{"compound": "Ti₂Cu₂Rb₃Cl₁₃", "space_group": "Pmm2", "method": "r2SCAN+rVV10", "energy of formation [eV per atom]": -1.82}
{"compound": "Be₂Re₃W₃Si", "space_group": "P6̄2m", "method": "DFT (r2SCAN)", "calculated band gap [eV]": 0.00}
{"compound": "MgCs₂H₄", "space_group": "I4/mmm", "method": "hybrid DFT (HSE06)", "calculated band gap [eV]": 2.49}
{"compound": "ZrMg₂", "space_group": "P3̄m1", "method": "DFT (r2SCAN)", "net moment [μB per atom]": 0.00}
{"compound": "InFeZnO₄", "space_group": "P3m1", "method": "r2SCAN+U+rVV10", "gain of a spin spiral over the lowest collinear order [meV per magnetic atom]": 14.7, "twist of the spin spiral [° per nm]": 728, "period of the spin spiral [Å]": 5, "angle from collinear of the spiral's nearest spins that turn [°]": 60}
{"compound": "Mn₄BeS₅", "space_group": "P3m1", "method": "DFT (r2SCAN)", "net moment [μB per atom]": 0.00}
{"compound": "ScEuLiTe₃", "space_group": "Cmcm", "method": "r2SCAN+rVV10", "volume [Å³ per atom]": 27.5}
{"compound": "BaAg2As2", "space_group": "I4/mmm", "method": "r2SCAN+rVV10", "volume [Å³ per atom]": 23.1, "expt.": "volume = 23.02 Å³/atom (295 K, diffraction)"}
{"compound": "BaSeF", "space_group": "C2/m", "method": "hybrid DFT (HSE06)", "calculated band gap [eV]": 2.72}
{"compound": "NbH₃", "space_group": "Fm3̄m", "method": "DFT (r2SCAN)", "volume [Å³ per atom]": 6.1}
{"compound": "MnBiO₃", "space_group": "R3̄", "system": "transition: Curie", "method": "r2SCAN+U fit to orders, mean field", "mean-field Curie temperature by the fit to orders [K]": 589}
{"compound": "Cd₃As₂O₈", "space_group": "C2", "method": "DFT (r2SCAN)", "bulk modulus [GPa]": 86}